We ran DFT-PBE on NiCoGe$_{2}$Si$_{2}$ in No. 166 and found that its electronic DOS in a window of about ±0.2 eV centered on the Fermi energy is 0.201 states/eV per atom.

When Ti$_{4}$HfCN$_{4}$ in No. 44 (lattice fixed to that of HfZr$_{4}$CN$_{4}$) is calculated with SCAN, the electronic DOS in a window of about ±0.2 eV centered on the Fermi energy is 0.428 states/eV per atom.

When IrO2 in P42/mnm (-2% uniaxial strain along [110]) is calculated with rev-vdW-DF2, the electronic DOS in a window of about ±0.2 eV centered on the Fermi energy is 0.478 states/eV per atom.

We ran DFT (LDA) on CsCl-type iron monoaluminide (+1.2% equibiaxial strain in (001)) and found that its electronic DOS in a window of about ±0.2 eV centered on the Fermi energy is 1.034 states/eV per atom, its average Fermi velocity is 3.245 10⁵ m/s, its spin polarization around the Fermi energy is -73.95 %, its maximum atom-resolved spin moment is 0.756 μB, its strain energy is 3.194 meV/atom and its mean in-plane stress σ$_{∥}$ (positive = tensile) is 3.414 GPa. Experiment gives unstrained FeAl (Pm-3m) an ordered moment of 0 μB (for Fe).

We ran DFT-PBE on TiWO$_{4}$ in No. 65 (under uniaxial strain of -2% in the [100] direction) and found that its electronic DOS in a window of about ±0.2 eV centered on the Fermi energy is 0.623 states/eV per atom, its strain energy is 7.062 meV/atom and its uniaxial stress (tension positive) is -9.875 GPa.

When Sn$_{2}$Si$_{5}$Ge in No. 156 is calculated with PBEsol+SOC, the electronic DOS in a window of about ±0.2 eV centered on the Fermi energy is 0.077 states/eV per atom.

When rock-salt HfC in Fm-3m (+0.5% biaxial strain in the (001) plane) is calculated with DFT-PBEsol, the electronic DOS in a window of about ±0.2 eV centered on the Fermi energy is 0.144 states/eV per atom, the strain energy is 1.123 meV/atom and the mean in-plane stress σ$_{∥}$ (positive = tensile) is 2.975 GPa.

We ran DFT-PBE on AuCuSn2 in Pmma and found that its electronic DOS in a window of about ±0.2 eV centered on the Fermi energy is 0.349 states/eV per atom.

When Mo$_{3}$WN$_{4}$ in No. 164 (+1.5% equibiaxial strain in (0001)) is calculated with optB88-vdW, the electronic DOS in a window of about ±0.2 eV centered on the Fermi energy is 0.390 states/eV per atom.

We ran DFT-r2SCAN on Zr2InS3 in P-3m1 (at 1.5 GPa) and found that its electronic DOS in a window of about ±0.2 eV centered on the Fermi energy is 0.439 states/eV per atom.

We ran r²SCAN+D3(BJ) on ZnSnO$_{2}$ in No. 12 and found that its electronic DOS in a window of about ±0.2 eV centered on the Fermi energy is 0.115 states/eV per atom.

When Hf$_{2}$Se$_{3}$Te in No. 156 is calculated with r²SCAN+rVV10, the electronic DOS in a window of about ±0.2 eV centered on the Fermi energy is 0.139 states/eV per atom.